Simulation summary

GGA-PBE gives NaMnBi [P4/nmm] (+0.75% biaxial strain in the (110) plane) a reciprocal of the direction-averaged inverse hole effective mass of 0.252 m0, a maximum site-projected spin moment of 3.723 μB, an elastic strain energy of 0.366 meV per atom and an average of the two in-plane principal stresses (tension taken as positive) of 0.371 GPa. In experiments on unstrained NaMnBi (P4/nmm), the ordered moment is 4.5 μB (for Mn, give or take 0.1, at 16 K, by neutron diffraction).

PBE+U predicts that MnNaKF₄ [P4/mmm] has a formation energy per atom of -2.93 eV per atom.

r²SCAN gives MoTiAu₂O₆ [P4/mmm] a formation energy per atom of -1.44 eV per atom.

PBE+D3(BJ) gives Mo₂SSe₂Te [P3m1] an a of 3.298 Å, a cell parameter along the c axis of 12.78 Å, a theoretical density of 7.026 g cm⁻³ and a mean nearest-neighbour distance of 2.521 Å.

PBE+D3(BJ) predicts that ReSTe [P-6m2] has an a of 3.308 Å, a cell parameter along the c axis of 12.74 Å, a theoretical density of 9.519 g cm⁻³ and a mean nearest-neighbour distance of 2.556 Å.

PET-MAD-S 1.6 (machine-learned potential) predicts that AlCu [Pmmn] (+1.2% biaxial strain in the (010) plane) (remark: without LO-TO splitting) has a highest Γ-point phonon frequency of 331 cm⁻¹.

GGA-PBE predicts that vaterite CaCO₃ (Ama2 model) ((001) in-plane biaxial strain of +1%) (remark: doubtful) has an electron effective mass m* of 1.86 m0.

GGA-PBEsol gives face-centered cubic Rh an elastic stiffness c44 of 207.2 GPa, a Hill-averaged Poisson ratio of 0.255, a polycrystalline longitudinal elastic wave velocity vl of 6.432 km s⁻¹, a polycrystalline transverse sound velocity of 3.689 km s⁻¹ and a θD from elastic constants of 510.8 K. Measurements on it find a C44 of 184.1 GPa (single crystal, 300 K), a Poisson's ratio of 0.26 (polycrystal, 295 K), a longitudinal speed of sound of 6190 m/s (fcc, 293 K), a transverse speed of sound of 3.64 km/s and a Debye temperature of 480 K (low-temperature value).

GGA-PBEsol predicts that BAs [F-43m] (in the BP lattice) has a reciprocal of the direction-averaged inverse hole effective mass of 0.229 m0.

r²SCAN predicts that MgSnCdO₃ [Pmm2] has an electron effective mass m* of 0.40 m0.

PET-MAD-S 1.6+D3(BJ) (machine-learned potential) gives Hg₃S₂Se [R3] an elastic stiffness c44 of 9.78 GPa, a Hill-averaged Poisson ratio of 0.395, a polycrystalline longitudinal elastic wave velocity vl of 3.004 km s⁻¹, a polycrystalline transverse sound velocity of 1.252 km s⁻¹ and a θD from elastic constants of 140.8 K.

LDA predicts that PtFe₂Mn [Pmm2] has a theoretical band gap of 0.00 eV.

WC gives a free-standing 2D crystal of Sn₂SSe (uniaxial Δa/a0 = -1.2%, with a the shortest lattice vector) a theoretical Eg (direct) of 0.922 eV.

GGA-PBE gives AgIr₂Ta [Fm-3m] a mean carrier speed at the Fermi energy of 4.252 10⁵ m/s.

HSE gives Bi₂Pb₃ [P-3m1] a theoretical band gap of 0.00 eV.

WC predicts that cubic TiBaO₃ [Pm-3m] has an electron effective mass m* of 0.56 m0. In the lab, TiBaO3 (P4mm) shows an electron mass of 6.5 m_e.